DFT results

monoclinic AlB2N3 (Cm) / HSE06@PBE / computed band-gap energy: 4.06 eV
monoclinic Sc4N3F3 (C2), uniaxial strain ∥ [100]: +2%, transverse dimensions constant / PBEsol / avg. NN distance rNN: 2.083 Å / shortest N–neighbor distance in the first coordination shell: 2.043 Å / first-shell N bond distance (max.): 2.294 Å
orthorhombic perovskite TiBaO3, uniaxial strain ∥ [001]: +1.5% / LDA / strain energy: 1.905 meV/atom / uniaxial stress σ (positive in tension): 3.250 GPa
Heusler Co2FeIn (Fm-3m) / PBEsol / E_f: 0.05 eV per atom
tetragonal SnBaCs2I6 (P4/m), biaxial ε∥ = -1%, (001) plane / PBEsol / strain energy: 1.036 meV/atom / average in-plane normal stress (+ tensile, − compressive): -0.332 GPa
monoclinic Al2ZnNi2Fe (Pm) / PBE / E_f: -0.41 eV per atom
rhombohedral Pb3AsPO8 (R3m), 4 GPa / LDA / a: 5.407 Å / length of lattice vector c: 19.87 Å / density: 8.473 g/cc / avg. NN distance rNN: 1.800 Å / shortest O–neighbor distance in the first coordination shell: 1.538 Å / first-shell O bond distance (max.): 1.697 Å
orthorhombic ordered Ta0.5Nb0.5P (Pmm2), uniaxial strain ∥ [100]: -1% / PBEsol / average DOS within approximately ±0.2 eV of the Fermi level: 0.171 states/eV per atom / strain energy: 1.153 meV/atom / uniaxial stress σ (positive in tension): -2.269 GPa
RuCo3Si4 (R3), +2% biaxial strain in the (0001) plane, other dimensions held / PBEsol / average DOS within approximately ±0.2 eV of the Fermi level: 0.614 states/eV per atom / spin polarization near the Fermi level: -49.87 % / largest on-site spin moment: 0.290 μ_B
tetragonal ordered Cd0.5Hg0.5O (P4/mmm), biaxial ε∥ = +3%, (001) plane / PBE / atomic volume: 14.7 Å³/atom; vs experiment: unstrained Cd0.5Hg0.5O (C2/m): volume = 15.04 Å³/atom (diffraction)
monoclinic ordered CdTe0.5Se0.5 (Cm), uniaxial strain ∥ [010]: -1.5% / bond-order (force field) / strain energy: 0.853 meV/atom / uniaxial stress σ (positive in tension): -0.645 GPa
W3MoC4 (Amm2), +1.5% uniaxial strain along [100] / PBE / atomic volume: 10.6 Å³/atom